With PBE+U, we obtain for cubic VBaO₃ a magnetic moment of 0.2 μB per atom.
With DFT-LDA, we obtain for VCaBaO₄ (I4mm, no. 107) (using the SrCaVO₄ cell parameters) a magnetic moment of 0.1 μB per atom.
Calculations on NiPd (P6̄m2, no. 187) ((101̄0) in-plane biaxial strain of +0.75%) with SCAN yield a magnetic moment of 0.6 μB per atom.
Calculations on barium vanadium sulfide (BaVS₃) (P6₃/mmc, no. 194) (using the BaHfS₃ cell parameters) with r2SCAN meta-GGA yield a magnetic moment of 0.2 μB per atom.
Calculations on NiPdCoMn (Pmmm, no. 47) with WC yield a magnetic moment of 1.5 μB per atom.
With DFT (PBEsol), we obtain for NiPtFe₂ (Pmmm, no. 47) a magnetic moment of 1.6 μB per atom.
Calculations on PdMnCsF₅ (Imma, no. 74) with r2SCAN meta-GGA yield a magnetic moment of 0.0 μB per atom.
With optB86b-vdW, we obtain for NiCoCaP₂ (I4̄m2, no. 119) (uniaxial strain ε = +3.6% along [001]) a magnetic moment of 0.2 μB per atom.
With DFT-LDA, we obtain for Cr₂PI (Pmn2₁, no. 31) (+2% uniaxial deformation along [001], cell otherwise fixed) a magnetic moment of 0.0 μB per atom.
Calculations on CuCo (P4/mmm, no. 123) with DFT (PBEsol) yield a magnetic moment of 0.8 μB per atom.
Calculations on a nanosheet of ordered VSe₁.₅Te₀.₅ (biaxial in-plane strain ε = -2.4%) with DFT (PBE) yield a magnetic moment of 0.3 μB per atom.
With DFT-LDA, we obtain for Co (Fd-3m) (remark: doubtful) a magnetic moment of 1.5 μB per atom. Experimentally, Co (P63/mmc) has a saturation moment per atom of 1.72 μB (extrapolated to 0 K).
With DFT (PBEsol), we obtain for Al₂Pt₂CoTi (Amm2, no. 38) a magnetic moment of 0.0 μB per atom.
With DFT-LDA, we obtain for Lu2MnAlO6 (P4/mmm) (remark: doubtful) a magnetic moment of 0.2 μB per atom.
Calculations on RuCo2Ni3Si3 (Amm2) (on the lattice of RuPd2Ni3Si3) with DFT (PBEsol) yield a magnetic moment of 0.2 μB per atom.
With revTPSS, we obtain for CoNa₅SO₂ (P4/mmm, no. 123) ((001) in-plane biaxial strain of -0.5%) a magnetic moment of 0.2 μB per atom.
With rev-vdW-DF2, we obtain for iron oxychloride (FeOCl) (P2/c, no. 13) (uniaxial strain ε = +1% along [100]) a magnetic moment of 0.0 μB per atom.
With r2SCAN meta-GGA, we obtain for InCuF₄ (Cmmm, no. 65) (sheared by +5.4% between the [010] and [100] axes) a magnetic moment of 0.0 μB per atom.
With r2SCAN meta-GGA, we obtain for MnSr₃O₅ (I4/mcm, no. 140) a magnetic moment of 0.0 μB per atom.
Calculations on FeNi (R3̄m, no. 166) with r2SCAN meta-GGA yield a magnetic moment of 1.7 μB per atom. Experiment gives FeNi (alloy, Fm-3m) a saturation moment per atom of 1.64 μB (magnetic induction).
With DFT (PBE), we obtain for RhCo3 (Cmmm) (+1.6% biaxial strain in the (010) plane, other dimensions held) a magnetic moment of 1.5 μB per atom.
Calculations on H₂MnFeO₄ (Pmc2₁, no. 26) (at p = 6 GPa) with SCAN yield a magnetic moment of 0.1 μB per atom.
Calculations on Zn₆PrLaSi₄ (P6/mmm, no. 191) ((0001) in-plane biaxial strain of +1.2%) with r2SCAN meta-GGA yield a magnetic moment of 0.2 μB per atom.
With r2SCAN meta-GGA, we obtain for Ni₂RuCo (C2/m, no. 12) a magnetic moment of 1.0 μB per atom.